First-principles data

- trigonal Y₂O₂S: DD-r2SCANH with spin-orbit coupling computed band-gap energy 4.81 eV; vs measured: band gap = 4.6 eV
- La₁₆Ga₁₅SbO₄₈ [R3̄, no. 148]: the Bethe-Salpeter equation (on r2SCAN's bands) BSE binding energy of the lowest singlet exciton 0.373 eV
- Hg₂₄Zn₇NbSe₃₂ [I4̄2m, no. 121]: DFT-HSE06 computed band-gap energy 0.00 eV
- ordered Mg₀.₂Zn₀.₈O [I4̄m2, no. 119]: DFT-HSE06 computed E_g^dir 2.83 eV; vs measured: Mg0.2Zn0.8O (alloy, Fm-3m): smallest direct gap = 4.73 eV (film, abstract says band gap)
- La₃ScO [Pm3̄m, no. 221]: r2SCAN+rVV10 bulk modulus 60 GPa
- LiAlS₂ [I4̄2d, no. 122], (1 1 0) slab: DFT-r2SCAN valence band maximum below the vacuum level 6.60 eV
- c-Zr₃N₄ [I4̄3d, no. 220], (4 1 1) slab: DFT-r2SCAN (remark: may be polar) surface energy γ 2.24 J m-2
- CsPdTe [C2/m]: DFT-r2SCAN enthalpy of formation -0.82 eV atom⁻¹
- rock-salt GdN: r2SCAN+rVV10 enthalpy of formation -1.86 eV atom⁻¹; vs measured: formation enthalpy = -331 kJ/mol, or -1.72 eV/atom (rock salt)
- CaYSbSe₄ [P2/m, no. 10]: r2SCAN+rVV10 enthalpy of formation -1.52 eV atom⁻¹
- CsLuCdTe₃ [Cmcm, no. 63], (0 1 0) slab: r2SCAN+rVV10 depth of the conduction band minimum below the vacuum level in semilocal DFT 0.89 eV, depth of the valence band maximum below the vacuum level in semilocal DFT 2.70 eV
- η-Nb3Fe3N [Fd-3m]: r2SCAN+rVV10 density 8.23 g cm⁻³, formation energy with respect to competing phases -16 meV per atom, cohesive energy E_c 6.20 eV atom⁻¹, density of states at the Fermi energy 0.44 per eV per atom